Compound & Space group & Case & experimental value & Theory & Remark & Highest phonon wavenumber at q = 0 (without LO–TO splitting) [cm-1] \\
\hline
tetragonal IrO$_{2}$ (iridium oxide) & P4$_{2}$/mnm & - & highest zone-centre phonon 752 cm⁻¹ (rutile, A1g, highest of Raman-active modes only, Raman scattering) & MACE-MPA-0 (machine-learned potential) & without LO-TO splitting & 661 \\
AlPO4 & I-4 & +2% biaxial strain in the (001) plane, other dimensions held & - & PBEsol & without LO-TO splitting & 1102 \\
Al$_{2}$SeS & - & two-dimensional crystal, biaxial in-plane strain ε = +2% & - & PBEsol & without LO-TO splitting & 464 \\
rhombohedral CdSnO$_{3}$ (cadmium tin oxide) & R32 & (0001) plane strained biaxially by +3%, remaining dimensions unchanged & - & PBEsol & without LO-TO splitting & 562 \\
wurtzite ZnO & P63mc & - & highest zone-centre phonon 552 cm⁻¹ (the silent B1 mode, at 10 K, by inelastic neutron scattering, on a single crystal) & MACE-MPA-0 (machine-learned potential) & without LO-TO splitting & 504 \\
rhombohedral graphite (C) & R-3m & +2% biaxial strain in the (0001) plane, other dimensions held & unstrained C (diamond, Fd-3m): highest zone-centre phonon 1331 cm⁻¹ (Raman) & GFN1-xTB (tight binding) & without LO-TO splitting & 1376 \\
ZnMgPI & - & two-dimensional crystal, uniaxial strain of +3% in the sheet plane, transverse to the shortest primitive vector, no Poisson relaxation & - & LDA & without LO-TO splitting & 434 \\
BaSrZr2Te6 & P-6m2 & - & - & PET-OMat-S (machine-learned potential) & without LO-TO splitting & 219 \\
Sr6CN2Se & P4/mmm & - & - & r²SCAN & without LO-TO splitting & 471 \\
Co2CuAl2 & I4/mmm & - & - & SevenNet-l3i5 (machine-learned potential) & without LO-TO splitting & 340 \\
WSSe & - & two-dimensional crystal & - & LDA & without LO-TO splitting & 421 \\
hexagonal GaNbC$_{2}$ (gallium niobium carbide) & P6$_{3}$mc & - & - & PET-OMAD-S (machine-learned potential) & without LO-TO splitting & 769 \\
wurtzite GaSb & P63mc & - & GaSb (zinc blende, F-43m): highest zone-centre phonon 225.6 cm⁻¹ (Raman scattering) & PBE & without LO-TO splitting & 213 \\
3C-SiC & - & biaxial ε$_{∥}$ = +1%, (001) plane & unstrained SiC (3C (zinc blende), F-43m): highest zone-centre phonon 797.5 cm⁻¹ (292 K, FTIR reflectance) & Tersoff (force field) & without LO-TO splitting & 968 \\
BaSr2O3 & P-3m1 & -1% uniaxial strain along [0001] & - & PBEsol & without LO-TO splitting & 423 \\
trigonal CdZnO$_{2}$ (cadmium zinc oxide) & P3m1 & biaxial ε$_{∥}$ = -1.2%, (0001) plane & - & PET-OMAD-S (machine-learned potential) & without LO-TO splitting & 539 \\
tetragonal PbLaAlO$_{4}$ (lead lanthanum aluminum oxide) & I4mm & - & - & SevenNet-0 (machine-learned potential) & without LO-TO splitting & 602 \\
rhombohedral TaSiC$_{2}$ & R3m & - & - & PET-OMAD-S (machine-learned potential) & without LO-TO splitting & 751 \\
GeSe & - & two-dimensional crystal & - & PET-OMAD-S (machine-learned potential) & without LO-TO splitting & 229 \\
orthorhombic GaB$_{3}$N$_{2}$As$_{2}$ & Pmm2 & - & - & rVV10 & without LO-TO splitting & 1378 \\
Ni3Zn & Pm-3m & - & - & SevenNet-l3i5 (machine-learned potential) & without LO-TO splitting & 261 \\
hexagonal NbYN$_{2}$S & P$\bar{6}$m2 & [0001] axis strained uniaxially by -0.5% & - & PBEsol & without LO-TO splitting & 806 \\
orthorhombic Li$_{2}$ZnGe (lithium zinc germanide) & Cmcm & - & - & SevenNet-0 (machine-learned potential) & without LO-TO splitting & 341 \\
hexagonal Ru$_{2}$PdPtSi$_{2}$ (ruthenium palladium platinum silicide) & P$\bar{6}$m2 & - & - & MACE-MPA-0 (machine-learned potential) & without LO-TO splitting & 332 \\